According to r²SCAN+U with independent particles and HSE06's gap, MgFe₂O₄ (space group Imma, #74) (lattice parameters and atomic positions from r2SCAN+U) has an ε_∞ of 4.44.
At the GGA-PBEsol level, ZrSiO4 (space group I41/amd) shows an ε_∞ of 4.20. When ZrSiO4 (I41/amd) is measured, the electronic permittivity is 3.84 (zircon, at optical frequencies, approximate).
According to r²SCAN, 1T-ZrS₂ (space group P3̄m1, #164) has an ε_∞ of 7.53. Experimentally, ZrS2 (P-3m1) has an electronic permittivity of 9.23 (in the basal plane, infrared reflectivity).
According to r²SCAN, BaNd₂ZnO₅ (space group I4/mcm, #140) (at the r2SCAN+rVV10 geometry) has an ε_∞ of 4.45.
At the r²SCAN level, cubic SrTiO3 (space group Pm-3m) shows an ε_∞ of 5.64. When SrTiO3 (Pm-3m) is measured, the electronic permittivity is 5.2 (perovskite).
At the r²SCAN level, cubic BAs (space group F4̄3m, #216) (structure relaxed with r2SCAN+D4) shows an ε_∞ of 9.28.
At the GGA-PBEsol level, α-BiB3O6 (space group C2) (on the r2SCAN structure) (remark: on the structure from r²SCAN) shows an ε_∞ of 3.54. Experiment gives it an electronic permittivity of 2.9 (monoclinic, single crystal, along b, 300 K, polarized IR reflectivity).
At the B3LYP level, galena (PbS) (space group Fm3̄m, #225) shows an ε_∞ of 11.8. Measurements on it find an electronic permittivity of 17.2 (cubic).
According to revPBE+D3, Bi2Mo2O9 (space group P21/c) (remark: D3 may have made this false) has an ε_∞ of 5.34.
According to revPBE+D3, ZnMoO₄ (space group P1̄, #2) (remark: D3 may have made this false) has an ε_∞ of 3.73.
According to LDA, Na₂WO₄ (space group Fd3̄m, #227) has an ε_∞ of 2.95.
According to revPBE, C (space group Fd3̄m, #227) has an ε_∞ of 5.89. In the lab, it shows an electronic permittivity of 5.66 (diamond).
According to BLYP, DyFeO₃ (space group Pnma, #62) has an ε_∞ of 11.9.
At the revPBE level, monazite-type SmPO₄ shows an ε_∞ of 3.45.
According to PBE0, cubic Na₂MoO₄ has an ε_∞ of 2.70.
According to r²SCAN, γ(H)-Bi₂MoO₆ has an ε_∞ of 5.08.
According to RPBE, malayaite (CaSnSiO₅) has an ε_∞ of 3.45.
According to GGA-PBEsol, Li₂TiGeO₅ (space group P4/nmm, #129) (r2SCAN-optimized structure) (remark: on the structure from r²SCAN) has an ε_∞ of 3.75.
At the r²SCAN with independent particles and r²SCAN's gap level, bixbyite In₂O₃ (space group Ia3̄, #206) (r2SCAN-optimized structure) shows an ε_∞ of 4.31. Experimentally, it has an electronic permittivity of 4.08 (single crystal).
At the GGA-PBEsol level, rhombohedral perovskite PrAlO₃ shows an ε_∞ of 4.68.
At the PBE+D3 level, scheelite-type PbWO4 (space group I41/a) (remark: D3 may have made this false) shows an ε_∞ of 4.84. As measured, PbWO4 (I41/a) has an electronic permittivity of 4.3 (single crystal, in the basal plane, 293 K, infrared reflectivity oscillator fit).
According to GGA-PBEsol, CaTe₂O₅ (space group P2₁/c, #14) has an ε_∞ of 3.92.
At the r²SCAN+rVV10 with independent particles and r²SCAN+rVV10's gap level, chalcopyrite CdSnP₂ (space group I4̄2d, #122) (at the r2SCAN+rVV10 geometry) shows an ε_∞ of 11.0. As measured, CdSnP2 (I-42d) has an electronic permittivity of 10 (chalcopyrite, 300 K, unpolarized, infrared).
At the LDA level, SmScO3 (space group Pnma) shows an ε_∞ of 4.90.
At the GGA-PBEsol level, rock-salt MgS (space group Fm-3m) (on the r2SCAN structure) (remark: on the structure from r²SCAN) shows an ε_∞ of 5.53. When MgS (Fm-3m) is measured, the electronic permittivity is 5.11 (rock-salt).
According to r²SCAN+D3, alpha-KNO3 (space group Pnma) has an ε_∞ of 2.11.
At the HSEsol level, BaTi₄O₉ (space group Pmmn, #59) shows an ε_∞ of 4.77.
At the HSE06+D3 level, thenardite (Na₂SO₄) shows an ε_∞ of 2.16.
According to RPBE, SrGa₂S₄ (space group Fddd, #70) has an ε_∞ of 4.94.
At the HSE level, corundum-type Cr₂O₃ (lattice parameters and atomic positions from r2SCAN+U) (remark: on the structure from r²SCAN+U) shows an ε_∞ of 5.23. Experiment gives it an electronic permittivity of 6.5 (square of refractive index).
According to HSE, cochromite (CoCr₂O₄) has an ε_∞ of 4.69.
According to r²SCAN+D3, magnesite (MgCO3) (space group R-3c) has an ε_∞ of 2.67.